Computed values

[GGA-PBEsol] A15 Ti3Sb, (001) plane strained biaxially by -2.4%, remaining dimensions unchanged: calculated VBM–CBM gap = 0.0 eV [experimental value: unstrained Ti3Sb (Pm-3n): band gap 0 eV (a metal, no gap)]
[HSE06+BSE] TlSrF3 [Pm-3m, #221]: median optical excitation energy = 6.704 eV
[HSE06+D3] ZrSeS4 [P2/m]: calculated VBM–CBM gap = 1.4 eV
[SOGGA] Ni5AgIn9 [P31m] (remark: doubtful: it includes the strain energy of another functional's geometry): E_form = -0.2 eV per atom
[MACE-MPA-0 (machine-learned potential)] Sn5S2Se2Te [R3m, #160], +0.8% equibiaxial strain in (10-10): strain energy Es = 0.264 meV atom⁻¹, average in-plane normal stress (+ tensile, − compressive) = 0.593 GPa
[SevenNet-0 (machine-learned potential)] Mn3Fe3PdNi [Cmcm], at 1.5 GPa: mean atomic volume = 12 Å3/atom
[HSE] ReAu3Cu [C2/c, #15], (100) plane strained biaxially by -3%, remaining dimensions unchanged: calculated VBM–CBM gap = 0.0 eV
[HSE12s] YCu2Sn2 [P4/nmm, #129], -1% equibiaxial strain in (001): calculated VBM–CBM gap = 0.0 eV
[LDA] cubic cesium trichlorostannate (remark: doubtful: the result may owe much to the strain of another method's geometry): calculated VBM–CBM gap = 0.7 eV [experimental value: band gap 2.83 eV (cubic perovskite, powder, 300 K, UV-visible diffuse reflectance)]
[evGW@r2SCAN] CaWSe4 [I41/a, #88]: photon energy at which the absorption coefficient reaches 10 μm⁻¹ = 2.447 eV, reflectivity at 589 nm = 28.35 %, real part of the complex refractive index at 589 nm = 3.277, k (589 nm) = 0.045, real part of the complex refractive index at 193 nm = 2.111, k (193 nm) = 1.772
[r2SCAN+D3(BJ)] mercury(I) azide (HgN3) [P21/c, #14], at 1.5 GPa: me* = 1.35 m₀
[GGA-PBEsol] Mn2IrRh2PtAl2 [P-4m2], P-4m2 order with 100% unlike pairs: net magnetization = 1.1 Bohr magnetons per atom
[SevenNet-l3i5 (machine-learned potential)] LiBi [Pm-3m, #221]: ΔE (vs. P4/mmm phase) = 18.17 meV atom⁻¹
[SevenNet-0 (machine-learned potential)] InTaP2O8 [C2/m, #12]: mean atomic volume = 17 Å3/atom
[optB88-vdW] platinum(IV) selenide (PtSe2) [Pnnm, #58]: density of states within about 0.2 eV of the Fermi energy = 0.597 states/eV per atom
[r²SCAN] SrCaIrGaO6 [Cm, #8], uniaxially strained by +2% along [001] (remark: doubtful: two programs disagree under PBEsol): density of states within about 0.2 eV of the Fermi energy = 0.344 states/eV per atom, spin polarisation near the Fermi level = -97.24 %